DFT results

Q: What does AM05 give for a (11-20)-oriented surface of MgZnO2 in R3m (slab thickness = 6.4 Å) (remark: doubtful: it includes the strain energy of another functional's geometry)?
A: The surface formation energy is 1.34 J m-2.

Task: estimate the AM05 result for the (111) surface of CoPd3 in Pm-3m (8.9 Å film) (remark: doubtful: it includes the strain energy of another functional's geometry).
Answer: surface formation energy 1.79 J m-2

Q: What does DFT-LDA give for a neutral S antisite on the Ga site (S_Ga) in a sheet of GaS (simulation box of 36 atoms) (remark: doubtful)?
A: The M_tot per cell is 1 μ_B.

Task: estimate the GGA-PBE result for a Sc-for-Zr substitution (Sc_Zr) in Hf3ZrC4 in Pmmm (site fraction 1/4).
Answer: density of electronic states g(E) within roughly 0.4 eV on either side of the Fermi level 0.157 states/eV per atom

Task: estimate the PBE+D3(BJ) result for a (11-20)-oriented surface of wurtzite MgSe (slab thickness = 10.6 Å).
Answer: electron affinity χ 3.33 eV

Task: estimate the RPBE result for a (001)-oriented surface of CoNi2Si6 in Immm (slab thickness = 5.7 Å) (remark: doubtful: it includes the strain energy of another functional's geometry).
Answer: surface formation energy 1.33 J m-2

Q: What does r²SCAN give for a (100)-oriented surface of ScTaO4 in Cmmm (slab thickness = 10.0 Å)?
A: The electron affinity χ is 5.97 eV.

Task: estimate the GGA-PBEsol result for a (110)-oriented surface of fluorite-type CoSi2 (slab thickness = 9.4 Å).
Answer: average nearest-neighbour interatomic distance 2.285 Å, separation of the film's two opposite outermost atomic planes 7.516 Å and shortest nearest-neighbor distance 2.280 Å

Q: What does DFT-LDA give for CsPbIBr2 in P4/mmm (remark: doubtful: it includes the strain energy of another functional's geometry)?
A: The alloy formation enthalpy from the Pm-3m parent compounds CsPbBr3 and CsPbI3 is 3.715 meV/atom.

Task: estimate the BLYP result for InAl5N6 in C2/m (remark: doubtful).
Answer: conduction-band effective mass 0.37 m_e

Task: estimate the SevenNet-l3i5 (machine-learned potential) result for the (100) surface of γ''-NbNi3 in I4/mmm (7.2 Å film).
Answer: surface formation energy 1.92 J m-2

Q: What does DFT-LDA give for a P-for-C substitution (P_C) in LaB5C in P4mm (site fraction 1/4)?
A: The density of electronic states g(E) within roughly 0.4 eV on either side of the Fermi level is 0.251 states/eV per atom.

Task: estimate the PET-OMAD-S (machine-learned potential) result for a Ga-for-C substitution (Ga_C) (site 1 of 3) in C3GeSi6 in Cm (site fraction 1/9).
Answer: substitutional energy 0.69 eV

Task: estimate the GGA-PBEsol result for InAlPAs in R3m.
Answer: average volume per atom 24.0 Å3/atom

Task: estimate the DFT-LDA result for a sheet of 2H-WS2 in P63/mmc (3 layers).
Answer: cleavage energy 0.20 J m-2

Q: What does HSE06@PBE give for ilmenite-type ZnSnO3 in R-3?
A: The computed minimum direct energy gap is 3.095 eV.
Measurements on it find a band gap of 3.7 eV (powder, optical absorption).